tetragonal zirconium oxide sulfide (P4/nmm) (uniaxial strain ε = +1% along [110]) was studied in DFT (PBEsol), where its volume equals 13.5 Å³ per atom. When unstrained ZrOS (P213) is measured, the volume is 15.40 Å³/atom (diffraction).
calcium tin titanium oxide (CaSnTi$_2$O$_6$) (Pmm2) was studied in DFT (PBE), where its volume equals 13.7 Å³ per atom.
ordered Cs$_{0.5}$Rb$_{0.5}$GeBr$_3$ (Pm) was studied in PET-OMAD-S (machine-learned potential), where its volume equals 35.3 Å³ per atom.
strontium disilicide (P6/mmm) was studied in DFT (PBEsol), where its volume equals 22.0 Å³ per atom. Experimentally, SrSi2 (P4332) has a volume of 23.04 Å³/atom (diffraction).
Ge$_2$Sc$_2$Te$_5$ (P$\bar{3}$m1) was studied in rev-vdW-DF2, where its volume equals 28.5 Å³ per atom.
Within SevenNet-l3i5 (machine-learned potential), iron aluminum boride (Fe$_2$AlB$_2$) (Cmmm) (under biaxial strain of -0.5% in the (100) plane) is found to have a volume of 9.2 Å³ per atom. Experimentally, unstrained Fe2AlB2 (Cmmm) has a volume of 9.28 Å³/atom (diffraction).
ordered Sn$_{0.25}$Ge$_{0.375}$Si$_{0.375}$ (Pm) was studied in GFN1-xTB (tight binding), where its volume equals 25.2 Å³ per atom.
R-diniobium pentoxide (under biaxial strain of +2% in the (001) plane) was studied in DFT (PBE) (remark: doubtful: the pseudopotential, basis or grid may have caused an error), where its volume equals 14.7 Å³ per atom. As measured, unstrained Nb2O5 (C2/m) has a volume of 14.64 Å³/atom (diffraction).
Within PET-OMat-S (machine-learned potential), tantalum germanide (TaGe) (P6$_3$/mmc) (under an applied pressure of 4.5 GPa) is found to have a volume of 16.7 Å³ per atom.
Within PET-OMat-S (machine-learned potential), the manganese nickel cadmium antimonide Mn2NiCdSb2 (R3m, No. 160) is found to have a volume of 21.2 Å³ per atom.
La3NbO7 (Cmcm) (-1.5% uniaxial strain along [100]) was studied in DFT (PBE), where its volume equals 15.1 Å³ per atom. Experimentally, unstrained La3NbO7 (Cmcm) has a volume of 15.01 Å³/atom (diffraction).
YGaN2 (P3m1) (+2.4% biaxial strain in the (0001) plane) was studied in DFT (PBEsol), where its volume equals 14.9 Å³ per atom.